Calculated properties

At the r2SCAN+rVV10 level, BaSbI in Cmcm shows a Ba-5d N(EF) per eV per Ba atom of 0.098, a Sb-5s N(EF) per eV per Sb atom of 0.032, a Sb-5p N(EF) per eV per Sb atom of 0.24 and an I-5p N(EF) per eV per I atom of 0.002. According to r²SCAN, La2NCl3 in Ibam has an electron density-of-states effective mass of 2.1 m_0, a Nc at 300 K of 7.8e+19 per cm³, an energy separation to the next conduction band of 0.00 eV, an effective mass of a hole (m*h) of 2.3 m_0, a m*_DOS,h of 2.2 m_0 and a hole effective density of states (Nv) at 300 K of 8e+19 per cm³. At the r²SCAN level, Pd6GeBi in P4/mmm shows a density of states at the Fermi level of 0.38 per eV per atom. According to r²SCAN, MgPd6Sb2 in C2/m has an imaginary dielectric function ε2 (interband only) at 3 eV of 9.6 and an imaginary dielectric function ε2 (interband only) at 5 eV of 6.6. According to r²SCAN, CrFe4Pd15 in P4/mmm has a density of states at the Fermi level of 0.65 per eV per atom. At the r²SCAN level, BaH2 in P63/mmc shows a calculated min. direct gap of 3.29 eV. At the r²SCAN level, Rb2Cu3InF12 in C2/m shows an occupation n_5p per In atom of 0.5, an occupied In 5p band center relative to the Fermi level of -5.19 eV, an occupation n_2p per F atom of 5.7 and an occupied F 2p band center relative to the Fermi level of -4.31 eV. At the r2SCAN+rVV10 level, SrH4P2O6 in P-1 shows a 11 component of the elastic stiffness tensor in Voigt notation of 58.0 GPa, a 12 component of the elastic stiffness tensor in Voigt notation of 26.1 GPa, a 13 component of the elastic stiffness tensor in Voigt notation of 26.9 GPa, a 22 component of the elastic stiffness tensor in Voigt notation of 99.3 GPa, a 23 component of the elastic stiffness tensor in Voigt notation of 22.5 GPa and a 33 component of the elastic stiffness tensor in Voigt notation of 40.9 GPa. According to r2SCAN+rVV10, In2AlSe4 in I-42m has a shortest Al–Se distance of 2.40 Å and a shortest In–Se distance of 2.69 Å. At the GW (G₀W₀@r2SCAN) level, γ-BiB3O6 in P2_1/c shows a calculated min. direct gap of 5.83 eV, a QP renormalization factor Z_VBM of 0.80, a CBM quasiparticle weight Z of 0.84, a bandgap calculated with spin–orbit coupling (SOC) of 5.21 eV and a calculated lowest direct energy gap with spin–orbit effects of 5.23 eV. Measurements on BiB3O6 (C2) find a band gap of 4.55 eV (single crystal). According to r2SCAN+U, NbV3(PO4)6 in P1 has an occupation n_2p per O atom of 5.0 and a DOS-weighted average of E − E_VBM over occupied O 2p states of -4.05 eV. According to r²SCAN, BaZnIrO5 in C2/c has a hole mass along the b-axis of 2.7 m_0, a mh* along a of 5.2 m_0 and a hole effective mass perpendicular to the ab plane of 23 m_0. At the r²SCAN level, Co3FeS8 in R-3 shows a relative change in magnetic moment per unit volumetric strain, (dM/M)/(dV/V) of 1.21 and a bulk modulus (K) of 123 GPa. According to r2SCAN+rVV10, BaMgBiH in P3m1 has a Vzz at the Ba nucleus of 4.85 ×10²¹ V/m², a ηQ(Ba) of 0.00, an absolute value of the nuclear quadrupole coupling constant of barium of 27.7 MHz, a max. NQR freq. (Ba) of 13.8 MHz, a Vzz at the Mg nucleus of -0.18 ×10²¹ V/m² and a ηQ(Mg) of 0.00. At the r²SCAN level, LaTmS3 in Pnma shows an average electron effective mass of 0.48 m_0. At the r²SCAN level, Sc3NiGe3 in C2/m shows an average Bader volume of Sc of 11.7 Å³, an average Bader volume of Ni of 15.8 Å³ and an average Bader volume of Ge of 24.0 Å³. According to r²SCAN, NaGaO2 in Pna2_1 has an average electron effective mass of 0.38 m_0. At the r2SCAN+rVV10 level, NiSc3I3 in P2_1/m shows a shortest Ni–Sc distance of 2.51 Å and a shortest Sc–I distance of 2.96 Å. At the r2SCAN+rVV10 level, CePtSb in F-43m shows a spontaneous magnetization of 0.15 T. At the r2SCAN+rVV10 level, Cs3Pr2HoSe6 in C2/m shows an E(VB) − E(VB−1) of 0.00 eV. At the r2SCAN+U level, ZnCr2VO6 in P1 shows a Pugh's ductility index (B/G) of 2.23, a longitudinal sound velocity vL of 7.96 km s⁻¹, a vt of 4.21 km s⁻¹, an average acoustic velocity of 4.71 km s⁻¹, a T_Debye of 653 K and a minimum lattice thermal conductivity of 2.0 W/mK. At the r²SCAN level, La2Rh3PdIn2 in P3m1 shows a Re(ε) at 633 nm of 0.35 and an imaginary relative permittivity (2nk) at 633 nm of 17. At the r2SCAN shifted to the HSE06 gap level, alpha-Zn3(PO4)2 shows a lowest photon energy with direct absorption coefficient α_dir ≥ 1 μm⁻¹ of 6.49 eV, a calculated E_onset − Eg of 0.92 eV, a lowest photon energy with direct absorption coefficient α_dir ≥ 10 μm⁻¹ of 7.22 eV, an α_direct at λ = 589 nm of 0.00 per μm and a limiting efficiency of a 0.5-micrometre-thick solar cell based on the direct absorption spectrum of 0.0 %. At the r²SCAN level, LaCo4Si in Cmmm shows a D_calc of 7.56 g/cm³.